(100)-oriented TaNb3N4 surface [#44], thickness t = 4.4 Å by r2SCAN => near-Fermi-level density of states (DOS, window half-width ≈ 0.2 eV) 0.755 states/eV per atom
2H-WTe2, two-dimensional (2D) nanosheet, 3-layer-thick film by optB88-vdW => theoretical lowest direct bandgap 1.061 eV
InMn2AlGe2 [#99], Si on the Ge site (next to 1 Al, 4 In and 4 Mn), 12.5% Si substitution by LDA => near-Fermi-level density of states (DOS, window half-width ≈ 0.4 eV) 0.622 states/eV per atom, spin polarization near EF -17.99 %, net spin magnetic moment per cell 16.35 μ_B, maximum site-projected spin moment 2.202 μ_B
(11-20)-oriented InGaP2 surface [#156], thickness t = 10.0 Å by r2SCAN => theoretical lowest direct bandgap 1.876 eV [experimental value: bulk Ga0.5In0.5P (alloy, F-43m): band gap = 1.98 eV]
NaCO2 [P21/c], (001) surface, 20.8 Å film by LDA (remark: doubtful: it includes the strain energy of another functional's geometry) => E_surf 1.94 J m-2
BP [#194] by PBE (remark: doubtful: the gap is so narrow that the bands may be crossed or inverted) => theoretical bandgap 0.07 eV [experimental value: BP (zincblende, F-43m): band gap = 2.1 eV (300 K)]
Al [Fm-3m], (001) surface, 4.0 Å film by MS2 (remark: doubtful: it includes the strain energy of another functional's geometry) => E_surf 1.16 J m-2 [experimental value: Al (Fm-3m): mean surface energy = 0.98 J/m² (crystal-vapor)]
(010)-oriented Hf2ZrCN2 surface [#44], thickness t = 9.2 Å by PBE => ⟨dNN⟩ 2.197 Å, film thickness (nucleus to nucleus) 6.982 Å, shortest interatomic contact 2.101 Å
AgPtCu [#156], Au on the Pt site, 25% Au substitution by PBE => near-Fermi-level density of states (DOS, window half-width ≈ 0.4 eV) 0.420 states/eV per atom
monoclinic HfO2, Zr on the Hf site, 1 out of 8 by PBE => lattice parameter a 5.165 Å, cell length b 5.215 Å, c-axis length 5.356 Å, mean dopant–neighbour distance over the 7 closest atoms 2.172 Å, change in cell volume per atom 0.201 %
Bi2O2Se [#139] by PET-OMAD-S (machine-learned potential) => average volume per atom 18.2 A^3/atom [experimental value: volume = 18.49 Å³/atom (diffraction)]
rutile VO2 [P42/mnm] by HSEsol => theoretical bandgap 0.00 eV [experimental value: VO2 (monoclinic): band gap = 0.7 eV (semiconducting phase below 67 C)]
GeSi5N8 [#6], neutral Si-site vacancy (site 4 of 5), simulation box of 28 atoms by RPBE+D3 => theoretical maximum bandgap in the neighbourhood of the Fermi energy 3.085 eV, theoretical E_LUMO − E_HOMO 0.000 eV
4H-Ge [#194], substitutional In dopant (site 1 of 2), 12.5% In substitution by PBEsol => theoretical E_LUMO − E_HOMO 0.000 eV
Al4As3P [#215] by PBE => crystallographic density Dx 3.306 g/cm3, ⟨dNN⟩ 2.434 Å, lattice parameter a 5.674 Å, average distance from As to its 4 nearest neighbors 2.472 Å
Mg5ZnO6 [C2/m], (100) surface, 19.0 Å film by PBE (remark: doubtful: it includes the strain energy of another functional's geometry) => E_surf 0.80 J m-2